| formula | symmetry | case | experiment | functional | remark | result |
|---|---|---|---|---|---|---|
| MgPt$_2$Si$_2$ | C2/m | (1 0 $\bar{1}$) facet | - | r2SCAN | - | γ$_{surf}$ 1.2 J/m2 |
| Ni2Zn3Si | Fd-3m | - | - | r2SCAN | - | shear modulus G 72 GPa; elastic modulus (E) 186 GPa |
| CuInSnSe4 | I-4 | - | - | r2SCAN+rVV10 | - | shear modulus G 19 GPa; elastic modulus (E) 49 GPa |
| GdNi$_2$P$_2$ | I4/mmm | (1 1 6) facet | - | r2SCAN | - | γ$_{surf}$ 1.3 J/m2 |
| RbSbS$_3$ | P2$_1$ | - | - | r2SCAN | - | (∂E$_g$/∂T)_V at T ≈ 300 K (fixed cell, r²SCAN phonons) -0.889 meV/K |
| CaZn$_2$N$_2$ | P$\bar{3}$m1 | - | - | r2SCANh | - | atomic volume 12 Å3/atom |
| Ti$_4$CrCuGe$_5$ | I222 | (1 0 0) facet | - | r2SCAN | - | γ$_{surf}$ 1.4 J/m2 |
| ScIn(BO3)2 | R-3 | - | - | r2SCAN | - | bulk modulus B$_0$ 175 GPa |
| Tl3FeO6 | R-3 | - | - | HSE06 | - | calculated min. direct gap 1.40 eV; ρ 9.46 g/cm^3; energy relative to competing phases 35 meV per atom |
| ScMo$_2$O$_6$ | P2$_1$/c | - | - | r2SCAN | - | atomic volume 11 Å3/atom |
| V$_3$MoO$_6$ | R3 | (01$\bar{1}$2) facet | - | r2SCAN | - | γ$_{surf}$ 1.4 J/m2 |
| spinel ZnIn$_2$O$_4$ | - | - | - | DD-RSH-CAM with spin-orbit coupling | - | calculated energy gap 4.2 eV |
| 27R-SiC | R3m | (11-20) surface | SiC (phase not stated): mean surface energy = 2.8 J/m² (ceramic) | r2SCAN+rVV10 | - | γ$_{surf}$ 3.3 J/m2 |
| orthorhombic Mn$_2$B | Fddd | (0 1 2) facet | - | r2SCAN | - | electron work function 4.4 eV |
| Y$_3$C$_2$ | C2/m | - | - | optB86b-vdW | - | ρ 4.81 g/cm^3 |
| Ta$_2$Ni$_3$Ga | P6$_3$/mmc | (11$\bar{2}$2) facet | - | r2SCAN | - | electron work function 4.5 eV |
| wurtzite MgTe | P6$_3$mc | (10$\bar{1}$0) facet | - | r2SCAN | - | γ$_{surf}$ 0.3 J/m2 |
| Hf$_4$NiGa | P4/mcc | - | - | r2SCAN | the magnetic order is undecided | net magnetic moment μ 0.1 μB/atom |
| ScCuAl | Amm2 | (1 0 1) facet | - | r2SCAN | - | γ$_{surf}$ 1.6 J/m2 |
| RbOH | Cmc2$_1$ | - | - | AFQMC on cohesion (with the RPA's size correction) | - | auxiliary-field QMC cohesive energy E$_{coh}$ 3.42 eV per atom; correlation fraction of the cohesive energy (E$_{coh}$^corr/E$_{coh}$) 40 % |
| LiLaBi2 | P4/nmm | - | - | r2SCAN | - | net magnetic moment μ 0.0 μB/atom |
| B2 SmCd | - | along: 0 0 1 | - | r2SCAN | - | c-axis ideal tensile strength σ$_{ideal}$ 2.58 GPa; tensile strain at maximum stress 11 % |
| Sb$_2$TeSe$_2$ | R$\bar{3}$m | - | Sb2TeSe2 (R3m): volume = 28.79 Å³/atom (diffraction) | r2SCAN+rVV10 | - | atomic volume 29 Å3/atom |
| LiInS$_2$ | Pna2$_1$ | - | - | r2SCAN | - | net magnetic moment μ 0.0 μB/atom |